{"formula": "arcanite (K2SO4)", "xc": "B3LYP", "remark": "without LO-TO splitting", "highest phonon wavenumber at q = 0 (without LO–TO splitting) [1/cm]": 1160, "measured": "highest zone-centre phonon 1146 cm⁻¹ (powder, Raman)"}
{"formula": "orthorhombic K2O2", "sg": "Cmce", "xc": "BLYP", "unit-cell edge length a [Å]": 6.882, "b [Å]": 7.145, "unit-cell edge length c [Å]": 6.636, "measured": "a = 6.736, b = 7.001, c = 6.479 Å (diffraction, on the paper's own axes)"}
{"formula": "hexagonal NiS", "xc": "HSE06+D3", "remark": "D3 may have made this false", "computed min. direct gap [eV]": 2.50}
{"formula": "orthorhombic Ni2Si", "xc": "r²SCANh", "unit-cell edge length a [Å]": 5.012, "b [Å]": 3.650, "unit-cell edge length c [Å]": 6.940, "measured": "a = 4.992, b = 3.741, c = 7.061 Å (on the paper's own axes)"}
{"formula": "α-Ti3SiC2", "xc": "optB88-vdW", "bulk modulus [GPa]": 184, "measured": "bulk modulus 185.6 GPa (polycrystal, 298 K, resonant ultrasound spectroscopy)"}
{"formula": "zinc-blende GaAs", "xc": "B3LYP", "TO phonon wavenumber at the Brillouin zone centre [1/cm]": 256, "measured": "zone-centre TO phonon 268 cm⁻¹ ((100) substrate, Raman)"}
{"formula": "orthorhombic Sr(OH)2", "sg": "Pnma", "xc": "PBEsol", "atomic volume [Å3/atom]": 11}
{"formula": "rhombohedral YbFe2O4", "sg": "R-3m", "xc": "BLYP", "net magnetic moment μ [Bohr magnetons per atom]": 0.1}
{"formula": "Ba2YCu4O8 (Y124)", "xc": "vdW-DF3-opt2, Reuss's bound, as under hydrostatic pressure", "bulk modulus [GPa]": 113, "measured": "bulk modulus 118 GPa (powder, neutron diffraction)"}
{"formula": "orthorhombic Bi2I4O13", "sg": "P212121", "xc": "RPBE", "remark": "it relaxed far from the starting structure", "unit-cell edge length a [Å]": 6.621, "b [Å]": 13.211, "unit-cell edge length c [Å]": 17.512, "measured": "a = 5.683, b = 12.394, c = 16.849 Å (163 K, diffraction, on the paper's own axes)"}
{"formula": "orthorhombic PrNi", "sg": "Cmcm", "xc": "r²SCAN", "unit-cell edge length a [Å]": 3.856, "b [Å]": 10.713, "unit-cell edge length c [Å]": 4.311, "measured": "a = 3.831, b = 10.543, c = 4.369 Å (diffraction, on the paper's own axes)"}
{"formula": "cubic Cs2TlAgBr6", "sg": "Fm-3m", "xc": "PBEsol", "E_form [eV/atom]": -1.0}
{"formula": "argutite (GeO2)", "xc": "HSE06, Reuss's bound, as under hydrostatic pressure", "bulk modulus [GPa]": 245, "measured": "bulk modulus 265 GPa (rutile, single crystal, isothermal, K' assumed 4, diamond anvil cell XRD)"}
{"formula": "alpha-Tb", "xc": "HSEsol", "remark": "4f moments left out", "m_spin(Tb) [μ_B]": 0.36, "measured": "ordered moment 9.5 μB (hcp, for Tb, neutron diffraction)"}
{"formula": "α-NaVO3", "sg": "C2/c", "xc": "LDA", "E_form [eV/atom]": -2.5, "measured": "formation enthalpy -1151 kJ/mol (298 K)"}
{"formula": "L21 Co2MnSi", "xc": "optB88-vdW", "unit-cell edge length a [Å]": 5.627, "measured": "a = 5.654 Å (L2_1 Heusler)"}
{"formula": "alpha-WCl6", "xc": "vdW-DF3-opt2", "unit-cell edge length a [Å]": 6.020, "unit-cell edge length c [Å]": 16.523, "measured": "a = 6.1, c = 16.71 Å (α)"}
{"formula": "Er3Al5O12 garnet", "xc": "vdW-DF-cx", "unit-cell edge length a [Å]": 11.956, "measured": "a = 11.98 Å (garnet)"}
{"formula": "LaIr2", "sg": "Fd-3m", "xc": "rev-vdW-DF2", "unit-cell edge length a [Å]": 7.695, "measured": "a = 7.686 Å (C15 Cu2Mg type)"}
{"formula": "beta-RuP4", "xc": "HSE06", "atomic volume [Å3/atom]": 15, "measured": "volume 15.44 Å³/atom (diffraction)"}
{"formula": "cubic EuF2", "xc": "PBEsol, Reuss's bound at 300 K, on the crystal relaxed again in that", "bulk modulus [GPa]": 70, "measured": "bulk modulus 64.4 GPa (fluorite, 300 K, adiabatic, ultrasonic pulse)"}
{"formula": "orthorhombic CsSCN", "sg": "Pnma", "xc": "revPBE", "remark": "it relaxed far from the starting structure", "E_form [eV/atom]": -0.4, "measured": "formation enthalpy -50 kcal/mol (298 K, thiocyanate)"}
{"formula": "α-BiB3O6", "sg": "C2", "xc": "MS2", "bulk modulus [GPa]": 50, "measured": "bulk modulus 38 GPa (high-pressure powder XRD)"}
{"formula": "cubic YbCd6", "sg": "I23", "xc": "r²SCANh", "E_form [eV/atom]": -0.2}